First-principles data

Bi1 Br3 Cl3 Hg1 Rb1 [P1, triclinic]
functional: r2SCAN meta-GGA
mean electronic relative permittivity: 3.233
long-wavelength refractive index (mean over directions): 1.798

As1 In2 N1 [P3m1, trigonal]
functional: r2SCAN meta-GGA
lattice constant a: 3.902 Å
lattice constant c: 19.53 Å
density: 6.165 g/cm³
mean distance to the nearest neighbour: 2.315 Å

ordered In0.25Ga0.25Al0.5Sb0.75As0.25 [Cm, monoclinic]
functional: BEEF-vdW
remark: without LO-TO splitting
top optical phonon: 316 cm-1

Ag1 Cu1 Ge2 La1 [I-4m2, tetragonal]
functional: r2SCAN meta-GGA
resistivity from phonons at 300 K (in the basal plane): 17.70 μΩ cm
resistivity from phonons at 300 K (along c): 18.49 μΩ cm
electron-phonon coupling constant λ: 0.321
electrons' mean free path at 300 K: 11.49 nm

Al3 As2 Bi1 [Imm2, orthorhombic]
functional: MACE-MPA-0+D3(BJ) (machine-learned potential)
lowest optical phonon at the zone centre (negative if imaginary): 67.66 cm⁻¹

CaCu4P2 [R-3m]
functional: HISS
volume: 15.0 Å³/atom

Cr2 Rh9 V1 [P-3m1, trigonal]
functional: GGA-PBEsol
elastic constant C13: 130.2 GPa
elastic constant C33: 571.5 GPa
elastic constant C44: 160.0 GPa
largest spin moment on one atom: 1.757 μB
Poisson's ratio (Hill average): 0.235
longitudinal speed of sound in a polycrystal: 6.727 km/s

Ga1 In1 S3 [Cmc21, orthorhombic], under uniaxial strain of -3% in the [100] direction, other dimensions fixed
functional: HSE06+D3(BJ)
calculated smallest direct gap: 3.140 eV
energy relative to the unstrained cell: 7.994 meV/atom
uniaxial stress, positive in tension: -4.096 GPa
experiment: unstrained Ga1 In1 S3 (P61): band gap 2.73 eV (imaging spectroscopic ellipsometry)

Cu1 Pt7 [Fm-3m, cubic]
functional: PET-OMat-S (machine-learned potential)
remark: without LO-TO splitting
top optical phonon: 196 cm-1

GaAsO3 [R3m]
functional: PET-MAD-S 1.6 (machine-learned potential)
volume: 12.5 Å³/atom

NaZn2AlS4 [I-42m]
functional: vdW-DF3-opt2
calculated band gap: 2.26 eV

Mg1 O3 Zn2 [I-4m2, tetragonal], at 5 GPa
functional: rigid-ion Morse (force field)
volume: 11.4 Å³/atom

rutile SnO2 [P42/mnm, tetragonal], +0.75% biaxial strain parallel to (100)
functional: HSE06 hybrid DFT
calculated band gap: 2.84 eV
experiment: unstrained SnO2 (rutile, P42/mnm): band gap 3.8 eV (powder, UV-vis-NIR diffuse reflectance)

ordered Mg0.25Cd0.5Zn0.25Se [R3m, rhombohedral]
functional: HSE03
volume: 26.9 Å³/atom

S1 Zr1 [P4/nmm, tetragonal]
functional: LAK
density of states within about 0.4 eV of the Fermi level: 0.576 states/eV per atom

C1 Ge3 Pb4 [P-4m2, tetragonal], +3% biaxial strain parallel to (001)
functional: HSEsol
volume: 27.9 Å³/atom

Ca1 N1 Nb1 O2 [P4mm, tetragonal]
functional: TASK
remark: doubtful
mean electron mass: 0.69 m_e

Cd1 Hf1 [P4/nmm, tetragonal]
functional: GGA-PBEsol
volume: 20.7 Å³/atom

C1 Si1 [P42/mnm, tetragonal], +1.6% (001) biaxial strain, out-of-plane dimension fixed
functional: HSE06 hybrid DFT
calculated band gap: 3.04 eV
experiment: unstrained C1 Si1 (6H, P63mc): band gap 2.86 eV (300 K)

ordered Sc0.5In0.5YN2 [C2/m, monoclinic]
functional: AM05
hole mass (harmonic mean over directions): 0.710 m_e

B1 P1 Si2 [I-42d, tetragonal]
functional: PET-MAD-S 1.6 (machine-learned potential)
volume: 15.1 Å³/atom

SrAu4P2 [R-3m]
functional: HISS
density of states within about 0.2 eV of the Fermi level: 0.101 states/eV per atom

IrPt2Cu [Pmmm]
functional: HSE06 hybrid DFT
volume: 14.1 Å³/atom

ordered BeCd0.25Zn0.75S2 [P3m1, trigonal]
functional: GGA-PBEsol
static permittivity: 8.4